[DFT-HSE06] Al₂Ga₂PSb₃ (space group Amm2): calculated direct band gap = 0.288 eV
[r²SCANh] Ga₅P₂AsSb₂ (space group R3m): calculated direct band gap = 0.360 eV
[RS-DDH] Ta₂AlLuO₈ (space group Cmmm): calculated direct band gap = 4.448 eV
[HSE06+D3(BJ)] Pb₂ZnMgBr₈ (space group C2/m): calculated direct band gap = 3.929 eV
[AM05] GaPSSe3 (space group P1): calculated direct band gap = 1.944 eV
[DFT-HSE06] TlK₂AsBr₆ (space group R3), at the lattice parameters of K₂TlAsCl₆: calculated direct band gap = 1.652 eV
[DFT-HSE06] In₂GaNaF₆ (space group R-3m): calculated direct band gap = 4.186 eV, direction-averaged hole mass mh (harmonic mean) = 1.816 m0
[revPBE0] TaCu₃S₃Se (space group R3m): calculated direct band gap = 4.087 eV
[TM] ordered Cd₀.₂₅Zn₀.₇₅Se (space group P-4m2): calculated direct band gap = 1.247 eV [lab value: Cd0.25Zn0.75Se (alloy, F-43m): band gap 2.46 eV (film, 15 K, photoluminescence)]
[DFT (LDA)] InAl2N3 (space group P3m1), +3% uniaxial strain along [0001], other dimensions held: calculated direct band gap = 0.961 eV
[DFT (LDA)] MgZn2O3 (space group I-4m2), +2% biaxial strain in the (001) plane: calculated direct band gap = 1.384 eV [lab value: MgZn2O3 (alloy, P63mc): band gap 3.99 eV (film, optical transmission)]
[DFT-HSE06] Mo₂LaCsO₈ (space group P-3m1): calculated direct band gap = 5.692 eV
[DD-RSH-CAM] ZnBa₂O₂Br₂ (space group C2/m), at the lattice parameters of Sr₂ZnO₂Br₂: calculated direct band gap = 7.031 eV
[DFT-HSE06] GaZn₂CuTe₄ (space group I-42m), +0.8% biaxial strain parallel to (100): calculated direct band gap = 1.636 eV, E(ε) − E(0) = 0.785 meV per atom, half-trace of the in-plane stress tensor (compression negative) = 0.545 GPa
[mTASK] Al3As2Sb (space group I-4m2), at 6 GPa: calculated direct band gap = 2.409 eV
[DFT-PBEsol] AlIn₂As₃ (space group Imm2), at the lattice parameters of In₂AlP₃: calculated direct band gap = 0.901 eV
[r²SCAN+D4] anticotunnite lithium oxide, +1% uniaxial deformation along [010], cell otherwise fixed: calculated direct band gap = 6.545 eV
[DFT-r2SCAN] NaZrPO5 (space group C2/c): calculated direct band gap = 4.693 eV
[r²SCAN+rVV10] SnPbNa₂Cl₆ (space group R3): calculated direct band gap = 3.868 eV
[DFT-HSE06] Zn₂Cd₃Se₃STe (space group Cm), under uniaxial strain of -1% in the [010] direction: calculated direct band gap = 1.253 eV, E(ε) − E(0) = 0.480 meV per atom, axial stress under uniaxial loading (tensile positive) = -0.572 GPa
[DD-PBE0] BeS (space group P-3m1), -1% biaxial strain in the (0001) plane: calculated direct band gap = 6.526 eV
[CAM-B3LYP+SOC] ThHfCl₈ (space group I-4m2): calculated direct band gap = 7.674 eV
[WC] w-BN (space group P63mc), +2.4% uniaxial strain along [1-100], other dimensions held: calculated direct band gap = 7.727 eV [lab value: BN (hexagonal (layered), P63/mmc): smallest direct gap 6.42 eV (film, 300 K, photocurrent excitation spectroscopy)]
[DFT-PBEsol] ZrTi₂Sr₃O₉ (space group P-3m1), +1.2% biaxial strain parallel to (0001): calculated direct band gap = 2.345 eV